Simulation summary

In2PAs [R3m] / WC / cell volume per atom: 27.3 Å³/atom
β′-MgAg, uniaxial strain ε = -1.5% along [110] / PBE+SOC / cell volume per atom: 18.5 Å³/atom; vs experimental value: unstrained MgAg (Pm-3m): volume 17.64 Å³/atom (diffraction)
MnCoPtPd [Pmm2, no. 25], uniaxial strain ε = -1% along [100] / PET-OMat-S (machine-learned potential) / cell volume per atom: 14.0 Å³/atom
ordered Mg0.875Zn0.125Se0.75Te0.25 [Amm2, no. 38] / PET-OMat-S (machine-learned potential) / cell volume per atom: 28.2 Å³/atom
SbP4TaO10 [Pc], -1.5% biaxial strain in the (010) plane / DFT-PBE / cell volume per atom: 15.2 Å³/atom
Ag2CuAl [P3m1, no. 156] / EAM (force field) / cell volume per atom: 15.8 Å³/atom
Cs2CdSe2O6 [R-3m, no. 166], +1.5% equibiaxial strain in (10-10) / DFT (LDA) / cell volume per atom: 17.8 Å³/atom; vs experimental value: unstrained Cs2CdSe2O6 (R-3m): volume 18.52 Å³/atom (298 K, diffraction)
MnSnTa2O8 [C2/m, no. 12], +1.6% equibiaxial strain in (100) / DFT-PBE / cell volume per atom: 15.5 Å³/atom